ferroelectric orthorhombic ZrO2, (100) slab, 10.6 Å thick film
functional: HSE06@PBE
electron affinity: 2.68 eV
lab value: ZrO2 (phase not stated): electron affinity = 2.5 eV

delafossite LaCuO2 in R-3m, neutral La-on-Cu antisite defect, 32-atom supercell
functional: PBE
remark: doubtful
net spin moment of the cell: 0.214 μB
largest spin moment on one atom: 0.012 μB

ZnWO4, (001)-cut slab, about 7 Å thick, with sulfur in place of the outermost oxygen
functional: HSE06
ionization energy: 7.51 eV

ZrMo3Te8 in Pm, substitutional P impurity at the Te site (site 3 of 8), substitution level 1/16
functional: r2SCAN+rVV10
density of states within about 0.4 eV of the Fermi level: 0.502 states/eV per atom

CdZn3S3Se in R3m, substitutional Sb impurity at the Cd site, substitution level 1/4
functional: HSE06@PBE
computed widest gap near the Fermi level: 1.192 eV
computed gap between filled and empty levels: 0.807 eV
net spin moment of the cell: 1 μB
largest spin moment on one atom: 0.227 μB

Hf2ZrCN2 in P3m1, Ti substituting for Hf (next to 3 C and 3 N), 1 in 8
functional: PBE
density of states within about 0.4 eV of the Fermi level: 0.298 states/eV per atom

3R-MoS2, atomically thin sheet, 1 ML
functional: r2SCAN+D3(BJ)
ionization energy: 6.11 eV
lab value: MoS2 (2H monolayer, P63/mmc): ionisation energy = 6.02 eV (monolayer, UPS)

Ta3SbO10 in Pm, substitutional W impurity at the Ta site (site 3 of 3), substitution level 1/6
functional: PBEsol+U
remark: doubtful
net spin moment of the cell: 0.333 μB
largest spin moment on one atom: 0.085 μB

TiTaNbAl9 in Cm
functional: r2SCAN+rVV10
remark: doubtful: it includes the strain energy of another functional's geometry
energy of formation: -0.43 eV/atom

Sc2AlN3 in C2/m, (100) slab, 4.6 Å thick film
functional: LDA
work function: 3.52 eV

hexagonal Na3Sb in P63/mmc, (0001) slab, 14.2 Å thick film
functional: PBE
computed smallest direct gap: 0.599 eV
lab value: Na3Sb (hexagonal, P63/mmc): band gap = 1.1 eV (n-type photocathode)

SrCaTi2O6 in I-42m, neutral Ca vacancy, 40-atom cell, from the pure elements
functional: SevenNet-l3i5 (machine-learned potential)
defect formation energy: 8.07 eV

ZrSn2Se6, atomically thin sheet
functional: LDA
computed band gap: 0.21 eV

ScPb2NbO6 in Pmm2
functional: PBE
volume: 14.5 Å³/atom

KNaMn2Fe2As4 in Cmm2
functional: PBEsol
density of states within about 0.4 eV of the Fermi level: 0.658 states/eV per atom
spin polarisation near the Fermi level: -31.29 %
largest spin moment on one atom: 1.696 μB
energy of mixing from KMnFeAs2 and NaMnFeAs2 in the Cmme structure: 9.288 meV/atom

B2 CoAl
functional: PBE
remark: doubtful: it includes the strain energy of another functional's geometry
energy of formation: -0.52 eV/atom
lab value: formation enthalpy = -26.4 kcal/mol (298 K)

Mo4SSe3Te4 in P3m1
functional: PBE+D3(BJ)
lattice constant a: 3.368 Å
lattice constant c: 26.30 Å

Ti5VC6 in C2/m
functional: PBEsol
density of states within about 0.4 eV of the Fermi level: 0.248 states/eV per atom
shear modulus (Hill average): 200.8 GPa
Young's modulus (Hill average): 485.0 GPa
Poisson's ratio (Hill average): 0.207
longitudinal speed of sound in a polycrystal: 10.25 km/s
transverse speed of sound in a polycrystal: 6.227 km/s

Li2ZnGe in F-43m, (110) surface, 6.5 Å film
functional: PBEsol
mean distance to the nearest neighbour: 2.570 Å
distance between the film's outermost nuclei: 5.285 Å
shortest distance between two atoms: 2.483 Å

AlGa3Te2SeS, atomically thin sheet
functional: revPBE+D3
remark: doubtful: it includes the strain energy of another functional's geometry
energy of mixing from Al4Te2SeS and Ga4Te2SeS as such sheets: -22.83 meV/atom

Hf3TeSe2S3, atomically thin sheet
functional: PBEsol
mean distance to the nearest neighbour: 2.584 Å
height between the outermost atoms: 3.831 Å
lattice constant a: 6.359 Å
lattice constant b: 11.07 Å
mean distance from Se to its 3 nearest neighbours: 2.660 Å
mean distance from Te to its 3 nearest neighbours: 2.876 Å

SnS in Pnma, (110) slab, 9.4 Å thick film
functional: LDA
computed band gap: 0.67 eV
lab value: bulk SnS (Pnma): band gap = 1.09 eV (300 K, indirect)

orthorhombic YNiO3 perovskite
functional: r2SCAN+rVV10
net moment: 0.20 μB/atom

InAg3O2 in R-3m
functional: PBE
density of states within about 0.4 eV of the Fermi level: 0.103 states/eV per atom